DFT results

* Mg2Bi (#139), nonmagnetic calculation: r2SCAN+rVV10 volume per atom 24.8 Å³/atom
* MgGe2Bi2 (R-3m): r2SCAN+rVV10 volume per atom 25.7 Å³/atom
* CoTa2O7 (P-1): r2SCAN+U+rVV10 volume per atom 11.0 Å³/atom
* Li3Nd3Sb4 (#160), nonmagnetic calculation: r2SCAN+rVV10 volume per atom 27.6 Å³/atom
* CaSc2SiSe6 (P-1): r2SCAN+rVV10 volume per atom 26.2 Å³/atom
* Ti2CuSn (Fm-3m), no spin: r2SCAN volume per atom 16.7 Å³/atom
* Ga4Ge3 (Pm): r2SCAN volume per atom 21.0 Å³/atom
* InVO3 (#5): r2SCAN+U volume per atom 11.8 Å³/atom
* MnFeAs (Cmc21): r2SCAN volume per atom 14.8 Å³/atom [experimental value: MnFeAs (P4/nmm): volume = 14.00 Å³/atom (diffraction)]
* AlTiSe3 (#11): HSE06+D3 volume per atom 21.9 Å³/atom
* Li5NbO4 (#11): r2SCAN volume per atom 8.5 Å³/atom
* Co5AsO8 (R-3m): r2SCAN+U volume per atom 10.4 Å³/atom